According to r²SCAN+D3(BJ), C₅H₅BrNO₄Re in P1̄, triclinic (at 3 GPa) has a calculated lowest direct bandgap of 3.287 eV.

At the r²SCAN+rVV10 level, SrPbSCl2 in P2/m shows an average volume per atom of 29 Å^3/atom.

According to HSE06, Cu₆AlGaPtO₈ in F4̄3m, cubic (remark: doubtful) has a calculated band gap E_g of 1.5 eV.

According to HSEsol, CoPt3Ni4 in C2/m has a calculated band gap E_g of 0.0 eV.

According to r2SCAN, AuZn₂Ag in P4/mmm, tetragonal has a reflectance at 589 nm of 68.08 %, a RI at 589 nm of 1.278, a 589 nm extinction coefficient of 3.289, a RI at 193 nm of 1.035 and a 193 nm extinction coefficient of 1.325.

According to r2SCAN, FeCoPd₄Ni₁₀ in C2/m, monoclinic (+0.5% uniaxial strain along [010]) has a N(E) within ~0.4 eV of E_F of 0.984 states/eV per atom, an electron spin polarization in an energy window around E_F of -66.57 %, a largest local spin magnetic moment μ_spin of 3.121 μ_B, an elastic strain energy of 0.208 meV per atom and an applied uniaxial stress (σ > 0 for tension) of 1.017 GPa.

At the MACE-MPA-0 (machine-learned potential) level, Cu₃SbS₄ in P4̄3m, cubic shows an average volume per atom of 20 Å^3/atom. In the lab, Cu3SbS4 (I-42m) shows a volume of 19.55 Å³/atom (diffraction).

According to HSEsol, Mg₃CdSn₂O₆ in P4mm, tetragonal has a calculated lowest direct bandgap of 2.117 eV.

According to vdW-DF-cx, ScSbSeTe₂ in R3m, rhombohedral (remark: doubtful: it includes the strain energy of another functional's geometry) has an E_f of -0.8 eV atom⁻¹.

At the WC level, YPdGeSi in Cmcm shows a N(E) within ~0.2 eV of E_F of 0.319 states/eV per atom.

At the PBEsol level, MnPt₅Zn₄ in P4/mmm, tetragonal shows a bulk modulus B of 201 GPa.

According to revTPSS, GaBAs₂ in Cm, monoclinic (on the lattice of AlBAs2) has a calculated band gap E_g of 0.3 eV.

According to HSE06+D3(BJ), C6H10O3 in P32 (at 6 GPa) has an average volume per atom of 7 Å^3/atom. In the lab, C6H10O3 (P32) at ambient pressure shows a volume of 8.81 Å³/atom (180 K, diffraction).

At the rSCAN level, Pb₂HgS₂Cl₂ in C2/m, monoclinic shows a calculated band gap E_g of 2.6 eV.

At the r2SCAN level, BaFe₄InO₇ in F4̄3m, cubic (remark: not the ground state) shows a net spin moment of 1.3 Bohr magnetons per atom.

According to TASK, CsBiSSe in R3m has an electron effective mass of 0.28 m0.

At the HSE06 level, CdAl₄Sb₄Se in R3m, rhombohedral (+2.4% uniaxial strain along [11-20]) shows a calculated band gap E_g of 1.4 eV.

According to PBEsol, Rh3Ni7 in C2/m (+2% biaxial strain in the (100) plane) has a lattice parameter along the a axis of 12.75 angstrom, a cell length b of 3.650 angstrom, a c lattice constant of 5.160 angstrom, a density of 10.16 g/cm^3, an average nearest-neighbor distance ⟨d_NN⟩ of 2.480 angstrom and a d_min(Rh–first shell) of 2.485 angstrom.

According to PBEsol+DMFT, Mn3Fe2Pd in P3m1 (remark: not the ground state) has a largest persistent d-electron local moment in the paramagnet of 3.680 μ_B and a largest instantaneous d-shell magnetic moment of 3.804 μ_B.

At the PET-OMat-S (machine-learned potential) level, SrBiFeNbO6 in R3 (remark: doubtful: the cell is unstable against strain in DFT) shows a Hill-averaged shear modulus G_H of 36.69 GPa, a VRH-averaged elastic modulus E of 95.97 GPa, a second-order elastic constant C11 of 156.2 GPa, a second-order elastic constant C12 of 88.15 GPa, a second-order elastic constant C13 of 42.29 GPa and a second-order elastic constant C33 of 115.7 GPa.

At the PBEsol+SOC level, MnCo in Pm3̄m, cubic (+3% uniaxial strain along [001]) shows a N(E) within ~0.2 eV of E_F of 0.917 states/eV per atom, a largest local spin magnetic moment μ_spin of 2.750 μ_B and a magnitude of the largest atomic orbital magnetic moment of 0.041 μ_B.

At the HSE12s level, Au₅SnAs₂ in Immm, orthorhombic shows an average volume per atom of 20 Å^3/atom.

At the r2SCAN level, RbK2P in Pm-3m shows a N(E) within ~0.4 eV of E_F of 0.447 states/eV per atom and a relative energy vs. Fm3̄m ordering of 230.4 meV per atom.

At the mTASK level, HgZn₆Se₇ in R3m, rhombohedral shows a directionally averaged hole effective mass (harmonic mean) of 0.464 m0.

At the BEEF-vdW level, NdS3 in Cmcm (at 2 GPa) shows a N(E) within ~0.2 eV of E_F of 0.324 states/eV per atom, an electron spin polarization in an energy window around E_F of 44.96 % and a largest local spin magnetic moment μ_spin of 2.874 μ_B.

At the HSE06 level, K₃MgZn₂P₃O₁₂ in C2, monoclinic shows a calculated band gap E_g of 6.1 eV.

At the r2SCAN level, Nb₄InAlC₂ in P6̄m2, hexagonal (on the lattice of V4InAlC2) shows an average nearest-neighbor distance ⟨d_NN⟩ of 2.248 angstrom and an average distance from the Nb site to its 3 nearest neighbors of 2.093 angstrom.

According to rev-vdW-DF2, TaMoIrRh in Pmmm (remark: doubtful) has an average v_F of 5.517 10⁵ m/s.

According to PBEsol+DMFT, NbAuMg in P6₃/mmc, hexagonal has a largest persistent d-electron local moment in the paramagnet of 0.345 μ_B, a largest instantaneous d-shell magnetic moment of 1.864 μ_B and a quasiparticle mass renormalisation of 1.236.

At the PBEsol level, MgCu₇O₈ in Cm, monoclinic shows a N(E) within ~0.4 eV of E_F of 1.023 states/eV per atom.

According to mTASK, C₁₂H₁₄Cl₂P₂O₈ in P1̄, triclinic (remark: doubtful) has an electron effective mass of 2.41 m0.

According to rMS-RPBEl, SnAu₂GeP₄ in I4̄2m, tetragonal has a N(E) within ~0.2 eV of E_F of 0.372 states/eV per atom.